DFT results

Within DFT-r2SCAN, cubic RbKO [F4̄3m] is found to have a lattice parameter along the a axis of 6.575 Å, a D_calc of 3.285 g/cm³ and a mean nearest-neighbour distance of 2.847 Å.

monoclinic Ge₂Se [P2₁/m] was studied in rVV10, where its lattice parameter along the a axis equals 4.174 Å, its lattice parameter b equals 3.874 Å, its lattice constant c equals 9.831 Å, its D_calc equals 4.793 g/cm³, its mean nearest-neighbour distance equals 2.467 Å and its mean bond length at the Ge site for 4-fold coordination equals 2.498 Å.

β-TeO₃ (under 2 GPa) was studied in DFT-r2SCAN, where its lattice parameter along the a axis equals 4.894 Å, its lattice constant c equals 13.05 Å, its D_calc equals 6.465 g/cm³, its mean nearest-neighbour distance equals 1.910 Å, its shortest O–X distance (X in the first shell) equals 1.910 Å and its longest center-to-vertex distance in the O coordination polyhedron equals 1.910 Å. As measured, TeO3 (R-3c) at ambient pressure has a = 4.9, c = 13.02 Å (powder X-ray diffraction) and a density of 5.1 g/cm³.

trigonal ordered CaAuP₀.₅Sb₀.₅ [P3m1] was studied in DFT-r2SCAN, where its lattice parameter along the a axis equals 4.475 Å, its lattice constant c equals 8.050 Å, its D_calc equals 7.455 g/cm³, its mean nearest-neighbour distance equals 2.790 Å, its shortest P–X distance (X in the first shell) equals 2.586 Å and its longest center-to-vertex distance in the P coordination polyhedron equals 2.586 Å.

Within DFT-r2SCAN, scheelite-type CaZnF₄ is found to have a lattice parameter along the a axis of 5.257 Å, a lattice constant c of 10.99 Å, a D_calc of 3.970 g/cm³ and a mean nearest-neighbour distance of 1.993 Å. When it is measured, a = 5.279, c = 11.021 Å (scheelite).

Within DFT-HSE06, Cd5S4Se [Cm] (+1.5% uniaxial strain along [010]) is found to have a lattice parameter along the a axis of 13.90 Å, a lattice parameter b of 4.261 Å, a lattice constant c of 10.25 Å, a D_calc of 4.865 g/cm³, a mean nearest-neighbour distance of 2.560 Å and a shortest S–X distance (X in the first shell) of 2.548 Å.

trigonal CaAl₂C₂ [P3̄m1] (under biaxial strain of -2.4% in the (0001) plane) was studied in DFT-r2SCAN, where its lattice parameter along the a axis equals 3.378 Å, its lattice constant c equals 6.312 Å, its D_calc equals 3.144 g/cm³, its mean nearest-neighbour distance equals 2.140 Å, its shortest Ca–X distance (X in the first shell) equals 2.670 Å and its longest center-to-vertex distance in the Ca coordination polyhedron equals 3.017 Å.

L12 TiIr₃ (under biaxial strain of -1% in the (111) plane) was studied in DFT-r2SCAN, where its lattice parameter along the a axis equals 3.831 Å, its D_calc equals 18.44 g/cm³, its mean nearest-neighbour distance equals 2.696 Å, its shortest Ir–X distance (X in the first shell) equals 2.696 Å, its longest center-to-vertex distance in the Ir coordination polyhedron equals 2.722 Å and its strain along the (111) plane normal equals 0.463 %. Measurements on unstrained TiIr3 (Pm-3m) find a = 3.845 Å (diffraction).

Within DFT-PBEsol, monoclinic ZnV₂O₆ [C2] (remark: doubtful) is found to have a lattice parameter along the a axis of 9.893 Å and a longest center-to-vertex distance in the Zn coordination polyhedron of 1.955 Å.

Within DFT-r2SCAN, tetragonal Na₂CdSnS₄ [I4̄] is found to have a lattice parameter along the a axis of 6.446 Å, a lattice constant c of 10.29 Å, a D_calc of 3.149 g/cm³, a mean nearest-neighbour distance of 2.514 Å, a shortest Na–X distance (X in the first shell) of 2.729 Å and a longest center-to-vertex distance in the Na coordination polyhedron of 2.829 Å.

Within DFT-r2SCAN, D0a TiCu₃ (under uniaxial strain of -0.5% in the [100] direction) is found to have a lattice parameter along the a axis of 4.249 Å, a lattice parameter b of 5.394 Å, a lattice constant c of 4.386 Å, a D_calc of 7.879 g/cm³, a mean nearest-neighbour distance of 2.518 Å and a shortest Ti–X distance (X in the first shell) of 2.558 Å.

Within DFT-r2SCAN, tetragonal ordered KLiSe₀.₅Te₀.₅ [P4mm] is found to have a lattice parameter along the a axis of 4.666 Å, a lattice constant c of 7.498 Å, a D_calc of 3.038 g/cm³, a mean nearest-neighbour distance of 2.946 Å, a shortest Te–X distance (X in the first shell) of 2.815 Å and a longest center-to-vertex distance in the Te coordination polyhedron of 2.815 Å.